{"compound": "CuPt-ordered In₀.₅Ga₀.₅Sb", "system": "(11-20) surface, t_film = 4.5 Å", "method": "DFT-PBE", "ionization energy [eV]": 4.8}
{"compound": "CoPtNi", "space_group": "P3m1, No. 156", "method": "DFT-PBEsol", "formation energy [eV per atom]": 0.0}
{"compound": "Rb₂CdI₄", "space_group": "I4/mmm, No. 139", "method": "DFT-PBE", "hole mass (harmonic mean over directions) [m_e]": 1.617}
{"compound": "rock-salt AgCl", "space_group": "Fm-3m", "system": "(001) surface, 22.2 Å film", "method": "DFT-PBEsol", "remark": "doubtful: it includes the strain energy of another functional's geometry", "surface energy [J/m²]": 0.2}
{"compound": "beta-silicon nitride", "system": "(0001) surface, t_film = 5.8 Å", "method": "DFT-PBEsol", "surface energy [J/m²]": 2.8, "measured": "Si3N4 (phase not stated): mean surface energy = 1.8 J/m² (clean powder)"}
{"compound": "ordered GeS₀.₂₅Se₀.₇₅", "space_group": "Pmc2₁, No. 26", "method": "rev-vdW-DF2", "volume [Å³ per atom]": 23}
{"compound": "Pb₃SnO₄", "space_group": "Pm, No. 6", "method": "DFT-r2SCAN", "calculated smallest direct gap [eV]": 1.851}
{"compound": "ordered BiSbSe₁.₅Te₁.₅", "space_group": "Pm, No. 6", "method": "MACE-MPA-0+D3(BJ) (machine-learned potential)", "bulk modulus [GPa]": 31}
{"compound": "6H-silicon carbide", "space_group": "P6₃mc, No. 186", "system": "gallium-on-silicon substitution (Ga_Si) (site 3 of 3), sublattice concentration 1/24", "method": "RPBE", "remark": "doubtful: it includes the strain energy of another functional's geometry", "substitution energy [eV]": 2.5}
{"compound": "CaF2", "space_group": "Fm-3m", "method": "PW91", "volume [Å³ per atom]": 14, "measured": "volume = 13.50 Å³/atom (100 K, diffraction)"}
{"compound": "HfZr2VN4", "space_group": "Cmmm", "method": "MACE-MPA-0 (machine-learned potential)", "shear modulus (Hill average) [GPa]": 118.2, "Young's modulus (Hill average) [GPa]": 301.5, "highest zone-centre vibration of the computed cell [cm⁻¹]": 513.0, "energy of mixing from Hf3VN4 and Zr3VN4 in the Cmmm structure [meV/atom]": 4.485, "Poisson's ratio (Hill average)": 0.276, "longitudinal speed of sound in a polycrystal [km/s]": 6.690}
{"compound": "baddeleyite-type TaNO", "system": "phosphorus-on-oxygen substitution (P_O), sublattice concentration 1/8", "method": "DFT-r2SCAN", "net spin moment of the cell [μB]": 0.999, "largest spin moment on one atom [μB]": 0.293}
{"compound": "SrZrO₃ (strontium zirconate)", "space_group": "Imma, No. 74", "method": "DFT-PBE", "calculated band gap [eV]": 3.6}
{"compound": "InAl₂BP₄", "space_group": "P3m1, No. 156", "system": "(11-20) surface, t_film = 5.6 Å", "method": "DFT-PBEsol", "electron affinity [eV]": 4.8}
{"compound": "MgCdZnTe₃", "space_group": "P6₃mc, No. 186", "method": "DFT-PBEsol", "hole mass (harmonic mean over directions) [m_e]": 0.258, "shear modulus (Hill average) [GPa]": 14.70, "Young's modulus (Hill average) [GPa]": 39.45, "elastic constant C11 [GPa]": 61.68, "elastic constant C12 [GPa]": 32.49}
{"compound": "Ti₂CN", "space_group": "R-3m, No. 166", "system": "(11-20) surface, t_film = 4.5 Å", "method": "DFT-PBEsol", "density of states within about 0.2 eV of the Fermi level [states/eV per atom]": 0.390}
{"compound": "Zn3STe2", "space_group": "Cm", "system": "(010) surface, 12.6 Å film", "method": "DFT-PBE", "ionization energy [eV]": 5.2}
{"compound": "Hf₃C₂N", "space_group": "Immm, No. 71", "system": "(001) surface, t_film = 4.8 Å", "method": "DFT-PBEsol", "work function [eV]": 3.8}
{"compound": "InScO3", "space_group": "C2/m", "system": "(100) surface, 11.6 Å film", "method": "DFT-PBE", "ionization energy [eV]": 6.1}
{"compound": "ordered In₀.₄Ga₀.₆As", "space_group": "C2, No. 5", "system": "(100) surface, t_film = 13.8 Å", "method": "DFT-PBEsol", "surface energy [J/m²]": 0.8}
{"compound": "TiMo2CrB4", "space_group": "Amm2", "system": "neutral Mo vacancy, 24-atom cell, from the pure elements", "method": "AM05", "remark": "doubtful: it includes the strain energy of another functional's geometry", "formation energy [eV]": 4.1}
{"compound": "Pd₄AuAgSn₄", "space_group": "Pm, No. 6", "method": "DFT (LDA)", "formation energy [eV per atom]": -0.4}
{"compound": "C15 TaCo₂", "method": "DFT (LDA)", "density of states within about 0.4 eV of the Fermi level [states/eV per atom]": 1.475, "spin polarisation near the Fermi level [%]": -5.51, "largest spin moment on one atom [μB]": 0.179}
{"compound": "AuYS₂", "space_group": "P3m1, No. 156", "system": "(11-20) surface, t_film = 11.0 Å", "method": "PET-OMAD-S (machine-learned potential)", "remark": "doubtful: the cells may differ in a second way, such as a distortion that only some of them made, so their differences needn't come from the stated change", "surface energy [J/m²]": 0.3}
{"compound": "Si3GeSn2", "space_group": "P3m1", "system": "(11-20) surface, 6.3 Å film, hydrogen-capped", "method": "DFT-HSE06", "ionization energy [eV]": 5.2}
{"compound": "Ag2FeNi3O8", "space_group": "R-3m", "method": "DFT-PBEsol", "volume [Å³ per atom]": 10}
{"compound": "C16 Zr₂Rh", "system": "neutral rhodium monovacancy (V_Rh), 24-atom simulation cell", "method": "DFT (LDA)", "density of states within about 0.4 eV of the Fermi level [states/eV per atom]": 1.325}
{"compound": "CuAl3", "space_group": "R-3m", "method": "DFT-PBE", "remark": "doubtful", "density of states within about 0.2 eV of the Fermi level [states/eV per atom]": 0.416, "mean Fermi velocity [10⁵ m/s]": 8.804}
{"compound": "VMn", "space_group": "Pm-3m, No. 221", "method": "DFT (LDA)", "density of states within about 0.2 eV of the Fermi level [states/eV per atom]": 0.356, "mean Fermi velocity [10⁵ m/s]": 5.334}
{"compound": "YScN2", "system": "(100) film, about 8 Å thick ({110} on the underlying cubic axes)", "method": "DFT-HSE06", "calculated smallest direct gap [eV]": 0.777}
{"compound": "tetragonal molybdenum disilicide", "system": "(001) surface, t_film = 15.7 Å", "method": "WC", "remark": "doubtful", "density of states within about 0.2 eV of the Fermi level [states/eV per atom]": 0.277}
{"compound": "MgHg3SO3", "space_group": "P3m1", "method": "MACE-MPA-0 (machine-learned potential)", "remark": "doubtful: the cell and its end members may not have kept one structure", "energy of mixing from MgHg3O4 and MgHg3S4 in the P3m1 structure [meV/atom]": 125.1}